* VWSn intermetallic (I4/mmm), (110) surface plane, film thickness 6.7 Å: PBEsol mean distance to the nearest neighbour 2.619 Å, distance between the film's outermost nuclei 4.994 Å, shortest distance between two atoms 2.537 Å
* Ca2Pt2In intermetallic (C2/c): PET-OMAD-S (machine-learned potential) shear modulus (Hill average) 29.64 GPa, Young's modulus (Hill average) 78.52 GPa, Poisson's ratio (Hill average) 0.324, longitudinal speed of sound in a polycrystal 3.603 km/s, transverse speed of sound in a polycrystal 1.837 km/s, elastic Debye temperature 218.3 K
* NbSnS2Se2 (P-3m1), neutral selenium-site vacancy (VSe), 24 atoms per supercell: r2SCAN+D3(BJ) density of states within about 0.4 eV of the Fermi level 0.237 states/eV per atom
* Rb2IrO2F4 (C2/m), nitrogen substitutional on oxygen (NO), 1-in-8 replacement: HSE06 (remark: doubtful: it includes the strain energy of another functional's geometry) substitution energy 2.96 eV
* TaNb2CN2 (P-6m2), chlorine substitutional on nitrogen (ClN) (next to 3 Nb and 3 Ta), 1-in-16 replacement: SG4 density of states within about 0.4 eV of the Fermi level 0.331 states/eV per atom
* niobium nickel sulfide Nb3NiS6 (P6_322): r²SCAN lattice constant a 5.801 Å, lattice constant c 11.97 Å [expt.: a = 5.758, c = 11.897 Å (powder X-ray diffraction)]
* vanadium tin sulfide VSnS4 (C2/m): r2SCAN+D3(BJ) net magnetic moment 0.15 μB per atom
* LaTaGe (P4/nmm), (100) surface, 4.0 Å film: optB88-vdW (remark: doubtful: it includes the strain energy of another functional's geometry) surface energy 1.67 J/m²
* NaICl2 (P63/mmc), (11-20) surface, 10.9 Å film: PBEsol ionization potential 5.77 eV
* VPt2Pd6 (Fmmm): r²SCAN formation energy -0.23 eV per atom
* Cs2LuAgF6 (Fm-3m), (110) surface, 9.7 Å film: WC electron affinity 3.20 eV
* sphalerite-type CdSe, erbium substitutional on cadmium (ErCd), 1-in-16 replacement: PBEsol lattice constant a 6.114 Å, mean distance from the doped site to its 4 nearest neighbours 2.770 Å, change in volume per atom 1.598 %
* silver indium aluminum telluride Ag2InAlTe4 (I-4), gold substitutional on silver (AuAg) (site 1 of 2), 1-in-10 replacement: HISS calculated widest gap near the Fermi level 1.831 eV, calculated gap between filled and empty levels 1.831 eV
* Ti2Sn intermetallic (I4/mmm), (001) surface plane, film thickness 4.5 Å: LDA work function 3.58 eV
* Mg2La3In4 intermetallic (C2/m), neutral lanthanum-site vacancy (VLa) (site 2 of 2), 36 atoms per supercell: HSEsol density of states within about 0.4 eV of the Fermi level 0.531 states/eV per atom
* indium iodide InI2 (Pnna), (001) surface plane, film thickness 11.0 Å: HSE06 surface energy 0.02 J/m²